DFT results

Calculations on Hg2Cd4S4TeSe (P1) with r2SCAN yield a lowest ω_opt(Γ) (< 0 if imaginary) of 25.94 cm-1.
With HSE06, we obtain for Cd3Ir2 (P-3m1) a calculated Eg of 0.00 eV.
Calculations on CdAuCsSe2 (Cmme) ((001) biaxial strain, ε∥ = +1.5%, ε⊥ = 0) with PBEsol+D3 yield a calculated minimum direct band gap of 1.868 eV.
Calculations on V2CSn MAX phase with r2SCAN yield a calculated density of 7.163 g cm⁻³, an average nearest-neighbor distance ⟨dNN⟩ of 2.251 Å, a cell parameter a of 3.114 Å, a lattice parameter c of 12.84 Å and a Sn-site bond length averaged over the 6 nearest neighbours of 2.871 Å. As measured, it has a = 2.979, c = 13.444 Å.
With GAM, we obtain for Zn4Hg3Se7 (R3) an atomic volume of 28.0 Å³ per atom.
With PBEsol+SOC, we obtain for Pd3IrSc4 (P4/mmm) a calculated Eg of 0.00 eV.
With r2SCAN+rVV10, we obtain for ordered Sc0.75In0.25N (I4/mmm) (external pressure of 3 GPa) a calculated minimum direct band gap of 1.077 eV.
Calculations on CdMgRb2As2 (P-4m2) with PBEsol yield an electron effective mass m* of 0.08 m0.